First-principles data

| Compound | Symmetry | System | Theory | Remark | Result | experiment |
|---|---|---|---|---|---|---|
| rhombohedral K₂LiMoO₃F₃ | R3 | - | HSE06 | - | energy of formation -2.51 eV per atom | - |
| C6Cl2As2S4 | P21/c | - | r2SCAN+D3(BJ)-ATM | doubtful: it includes the strain energy of another functional's geometry | energy of formation 0.11 eV per atom | - |
| tetragonal WOBr₄ | I4 | biaxially strained by -0.75% in the (001) plane | r2SCAN+rVV10 | - | strain normal to the (001) plane 0.201 % | - |
| SrCa2Al4O9 | R32 | - | HSE06 | - | calculated band gap 4.82 eV | - |
| tetragonal Na₂MgSnS₄ | I-42m | - | DSH | - | calculated smallest direct gap 4.098 eV | - |
| rhombohedral GdOH | R-3m | - | HSE06 | - | calculated band gap 3.62 eV | - |
| Li2HgSiS2Se2 | Fmm2 | - | r2SCAN+D3(BJ) | without LO-TO splitting | top optical phonon 501 cm⁻¹ | - |
| trigonal Al₃Se₂S | P3m1 | - | rev-vdW-DF2 | - | lowest optical phonon at the zone centre (negative if imaginary) 18.27 cm⁻¹ | - |
| CoSbTe | Pmn21 | - | MACE-MPA-0 (machine-learned potential) | without LO-TO splitting | top optical phonon 246 cm⁻¹ | - |
| monoclinic La₃YAu₄Sn₄ | C2/m | - | r2SCAN+SOC | - | density of states within about 0.4 eV of the Fermi level 0.414 states/eV per atom | - |
| rhombohedral AgSb₂S₄ | R-3m | - | r2SCAN+D3(BJ) | - | density of states within about 0.2 eV of the Fermi level 0.443 states/eV per atom | - |
| hexagonal ordered Si₀.₅Ge₀.₅ | P6₃mc | - | PET-OMat-S (machine-learned potential) | - | volume 22.0 Å³ per atom | - |
| rhombohedral GdAuAl₄Ge₂ | R-3m | - | PBEsol | - | lattice constant a 4.204 Å; lattice constant c 30.79 Å; density 6.421 g/cm³; mean distance to the nearest neighbour 2.615 Å | a = 4.212, c = 30.994 Å |
| monoclinic La₂Ir₅PtCd | Cm | under 10 GPa pressure | PET-OMAD-S (machine-learned potential) | - | volume 18.0 Å³ per atom | - |
| SrCaPtCuAl4 | P1 | - | PET-OMAD-S (machine-learned potential) | - | transverse speed of sound in a polycrystal 2.745 km/s; elastic Debye temperature 331.4 K | - |
| rhombohedral Lu6MoO12 | R-3 | - | PBEsol | - | calculated smallest direct gap 1.955 eV | - |